Simulation summary

CaF2 (Fm-3m), +2.25% shear strain between [110] and [001] by r2SCAN → ΔE vs. the undeformed cell 0.747 meV/atom, stress in shear 0.792 GPa
ScBiSbInO6 (R3, rhombohedral), pressurized to 2 GPa by r²SCAN+D3(BJ) → V/N 14 A^3/atom
Sr5Se4Te (Immm), on the lattice of Ba5Se4Te by evGW@r²SCAN → calculated minimum direct band gap 3.812 eV
AlIrMo3Nb3 (R3, rhombohedral) by r²SCAN+SOC → V/N 16 A^3/atom
SrZrO3 (R3c) by HSE06+BSE → exciton binding energy (lowest direct state) 0.617 eV, BSE refractive index at 589 nm 2.113
PtPN (P2_13, cubic) by rSCAN (remark: doubtful: it includes the strain energy of another functional's geometry) → formation energy referenced to the Pa-3 phases of PtN2 and PtP2 -155.7 meV/atom
Be2Zn3S4Se (I-4m2) by PET-MAD-S 1.6 (machine-learned potential) → wavenumber of the lowest-lying optical phonon at the Brillouin zone centre (negative if imaginary) 75.76 cm⁻¹, lattice thermal conductivity (κ_xx + κ_yy + κ_zz)/3 at 300 K 24.94 W/(m·K), κ_ph(300 K) perpendicular to the c axis 28.97 W/(m·K), average κ_L at 300 K (isotopically pure) 27.16 W/(m·K)
Na4Be4As3P (I4mm) by r2SCAN → V/N 17 A^3/atom
gray tin (Sn) by r2SCAN → V/N 35 A^3/atom; vs observed: volume = 34.19 Å³/atom (diffraction)
CoRuSc2 (P4/mmm, tetragonal) by r2SCAN → incompressibility 139 GPa
Si6Ge5C (P31m) by HSE06 → V/N 19 A^3/atom
Al2GaN3 (Cmc2_1, orthorhombic) by PBEsol → formation energy per atom -1.2 eV per atom
TiZrHf2O8 (Imm2, orthorhombic) by HISS → calculated E_gap 5.0 eV
Al2In2PAs3 (C2/m), +2.4% biaxial strain in the (001) plane by CHGNet 0.3.0 (machine-learned potential) → wavenumber of the lowest-lying optical phonon at the Brillouin zone centre (negative if imaginary) -233.3 cm⁻¹
Ga6BAs7 (R3m), on the lattice of Al6BAs7 by revPBE0 → calculated E_gap 1.2 eV
ScZn2SbS3O3 (P1) by PBEsol → v_t (polycrystal) 2.834 km s⁻¹, θ_D from the mean sound velocity 379.9 K
ordered Cs2Te0.5Se0.5 (P4/mmm, tetragonal) by vdW-DF-cx → second-order elastic constant C33 24.24 GPa, second-order elastic constant C44 2.83 GPa, Poisson's ratio ν_H in the Hill approximation 0.373, isotropic aggregate V_P 2.244 km s⁻¹, v_t (polycrystal) 1.010 km s⁻¹, θ_D from the mean sound velocity 91.06 K
Al2ZnTe4 (Fd-3m, cubic) by PET-MAD-S 1.6 (machine-learned potential) → lattice thermal conductivity (κ_xx + κ_yy + κ_zz)/3 at 300 K 4.995 W/(m·K), average κ_L at 300 K (isotopically pure) 5.082 W/(m·K)
Al3NP2 (P6_3mc, hexagonal) by r2SCAN → m_e* 0.21 m_0
GeSi5N8 (F-43m), -1.6% uniaxial strain along [111] by PBEsol → ΔE vs. the undeformed cell 4.798 meV/atom, uniaxial stress σ (positive in tension) -11.31 GPa
CuBaP (P6_3/mmc, hexagonal) by LDA → near-Fermi-level density of states (DOS, window half-width ≈ 0.2 eV) 0.216 states/eV per atom
ordered Mg0.5Cd0.5O (R3m, rhombohedral), pressurized to 8 GPa by r²SCAN+D3(BJ) (remark: without LO-TO splitting) → maximum zone-center phonon frequency (no LO-TO splitting) 639 cm⁻¹
Sn2Ca3GeTe6 (P1, triclinic) by OFR2 (remark: doubtful: it includes the strain energy of another functional's geometry) → formation energy per atom -1.0 eV per atom
Al8P3As4Sb (Pm, monoclinic) by r2SCAN (remark: doubtful) → average ε_∞ 8.182, static refractive index n(0) averaged over directions 2.860
MoB3 (R-3m), +0.8% biaxial strain in the (0001) plane by SCAN+rVV10 → V/N 9 A^3/atom
CuPSe (Pnma, orthorhombic) by PBEsol → formation energy per atom -0.1 eV per atom
TaZnGaGe (I-4m2) by r2SCAN → electron-phonon resistivity at 300 K 43 μΩ-cm
Ru2CaO6 (P-31m, trigonal) by PBEsol → incompressibility 105 GPa
CuBeF4 (P2_1/c, monoclinic) by MS2 (remark: doubtful: it includes the strain energy of another functional's geometry) → formation energy per atom -2.3 eV per atom
Al2B4N5Sb (R3, rhombohedral) by HSE06 → calculated E_gap 3.6 eV
GaIn5AsPSb4 (Cm, monoclinic) by PET-MAD-S 1.6 (machine-learned potential) → V/N 31 A^3/atom
TlAgS (P4/nmm, tetragonal) by LDA (remark: doubtful: the gap is so narrow that the bands may be inverted) → m_e* 0.12 m_0